At the PBEsol+D3(BJ) level, monoclinic GeP [C2/m, no. 12] shows a calculated energy band gap of 0.3 eV. When it is measured, the band gap is 0.9 eV.
According to GGA-PBE, monoclinic AlCuNi (0 1 0) [Cm, no. 8] (d_slab = 6.8 Å) has a surface energy of 1.7 J/m².